* MnVCS (space group P3m1): DFT-PBE density of electronic states g(E) within roughly 0.4 eV on either side of the Fermi level 0.735 states/eV per atom, spin polarisation of the electronic states near the Fermi level 5.98 %, maximum local spin moment 2.150 μB
* 3R-MoSe2, sheet, 2-layer slab: PBE+D3(BJ) conduction-band effective mass 0.68 m0
* BaSr2Si6N2O12 (space group P-3): HSE06@PBE calculated VBM–CBM gap 6.40 eV
* CuAu-ordered GaAlN2: DFT-PBEsol a-axis length 3.142 angstrom, lattice parameter c 4.423 angstrom
* Ge4STeSe2, sheet: DFT-PBEsol alloy formation energy referenced to the corresponding Ge4SSe3 and Ge4STe3 sheets 12.64 meV per atom
* rhombohedral LaBiFe2O6 (space group No. 146), lead substituting for iron (Pb_Fe) (site 2 of 2), substitution level 1/6: DFT-r2SCAN calculated widest DOS gap near the Fermi level EF 0.684 eV, calculated energy gap between occupied and unoccupied states 0.419 eV; vs observed: undoped LaBiFe2O6 (orthorhombic perovskite, Pnma): band gap = 2.17 eV (ceramic, UV-Vis-NIR diffuse reflectance)
* trigonal Hf2ZrSe5Te (space group No. 156), iodine substituting for tellurium (I_Te), substitution level 1/4: r²SCAN+rVV10 (remark: doubtful) density of electronic states g(E) within roughly 0.4 eV on either side of the Fermi level 0.151 states/eV per atom
* (10-10)-oriented trigonal AuCuSn2 surface (space group No. 164), 11.0 Å thick: RPBE electron work function 4.03 eV
* monoclinic PdNi5 (space group No. 12): MACE-MPA-0 (machine-learned potential) K0 201 GPa
* (11-20)-oriented hexagonal HfMoN2 surface (space group No. 187), 7.4 Å thick: PET-OMat-S (machine-learned potential) surface energy σ 1.06 J/m2
* alpha-SnO, sheet, 4-layer slab: PBE+D3(BJ) cleavage energy Ecl 0.58 J/m2
* (10-10)-oriented NiAs-type PtPb surface, 15.2 Å thick: DFT-PBE electron work function 4.00 eV
* orthorhombic InS (space group Pnnm): DFT-PBEsol a-axis length 4.364 angstrom, unit cell dimension b 10.70 angstrom, lattice parameter c 3.955 angstrom, ρ 5.286 g cm⁻³, mean nearest-neighbour distance 2.519 angstrom, shortest interatomic distance 2.519 angstrom; vs observed: a = 4.443, b = 10.642, c = 3.94 Å (diffraction, on the paper's own axes), density = 5.18 g/cm³
* wurtzite InSb: PET-OMAD-S (machine-learned potential) volume per atom 34.6 Å^3/atom; vs observed: InSb (F-43m): volume = 33.85 Å³/atom (diffraction)
* (11-20)-oriented trigonal WMoN2 surface (space group No. 156), 4.3 Å thick: DFT-r2SCAN (remark: doubtful: it includes the strain energy of another functional's geometry) surface energy σ 1.40 J/m2
* Ga4Sb3P (space group P-43m): DFT-PBEsol density of electronic states g(E) within roughly 0.4 eV on either side of the Fermi level 0.040 states/eV per atom, Hill-averaged shear modulus GH 34.12 GPa, E_Hill 85.48 GPa, energy relative to the composition-weighted average of GaSb and GaP in their F-43m forms 48.28 meV per atom, ν (Hill average) 0.253, empirically estimated Vickers hardness 5.153 GPa
* cotunnite SrF2: DFT (LDA) E_form -4.37 eV per atom; vs observed: SrF2 (Fm-3m): formation enthalpy = -1214 kJ/mol (298 K)
* (11-20)-oriented rhombohedral PdNi surface (space group No. 166), 5.3 Å thick: DFT-PBEsol mean nearest-neighbour distance 2.462 angstrom, film thickness (nucleus to nucleus) 4.080 angstrom, shortest interatomic distance 2.414 angstrom
* (100)-oriented monoclinic BaCa5 surface (space group No. 12), 9.8 Å thick: PBE+D4 density of electronic states g(E) within roughly 0.2 eV on either side of the Fermi level 1.496 states/eV per atom
* monoclinic Cd2MgZnS3Te (space group No. 6), neutral cadmium on the zinc site (Cd_Zn), calculated in a cell of 32 atoms: DFT-r2SCAN calculated widest DOS gap near the Fermi level EF 1.564 eV, calculated energy gap between occupied and unoccupied states 1.564 eV
* (11-20)-oriented rhombohedral Pb2SSe surface (space group No. 166), 8.5 Å thick: DFT-PBEsol ionization potential (IP) 4.66 eV
* orthorhombic RbKAl2F8 (space group No. 65): PET-MAD-S 1.6 (machine-learned potential) maximum zone-centre phonon frequency ω_max of the modelled cell 669.0 cm-1
* (010)-oriented orthorhombic B5N2P3 surface (space group No. 44), 14.8 Å thick: DFT (LDA) calculated VBM–CBM gap 0.00 eV
* monoclinic In3GaN4 (space group No. 6), neutral missing gallium atom (v_Ga), 32-atom supercell, elemental reference states: optB88-vdW (remark: doubtful: it includes the strain energy of another functional's geometry) formation energy 6.98 eV
* TeSe3O12 (space group P-1): HSE06@PBE calculated VBM–CBM gap 1.80 eV
* (100)-oriented tetragonal Al5P2As3 surface (space group No. 119), 5.9 Å thick: r²SCAN+D4 conduction band minimum below the vacuum level 5.02 eV
* (111)-oriented L12 Pt3Fe surface (space group No. 221), 6.7 Å thick: DFT-PBEsol (remark: not the ground state) electron work function 5.47 eV
* rhombohedral TiMnO3 (space group No. 161), neutral missing titanium atom (v_Ti), 40-atom supercell, elemental reference states: DFT-PBEsol formation energy 5.34 eV
* rhombohedral GaScAl2O6 (space group No. 146): DFT-PBE (remark: doubtful: it includes the strain energy of another functional's geometry) energy relative to the composition-weighted average of GaAl3O6 and GaSc3O6 in their R3 forms 33.66 meV per atom
* beta-Sn3N4 (space group P63/m), (0001) surface, 8.7 Å film: DFT (LDA) electron work function 6.03 eV
* trigonal CuInO2 (space group No. 156): DFT-PBE volume per atom 14.4 Å^3/atom; vs observed: CuInO2 (R-3m): volume = 13.60 Å³/atom (diffraction)
* trigonal TiTaNbC3 (space group No. 156), phosphorus substituting for carbon (P_C) (next to 3 Ta and 3 Ti), dopant: P, 16.7%: DFT-PBEsol density of electronic states g(E) within roughly 0.4 eV on either side of the Fermi level 0.375 states/eV per atom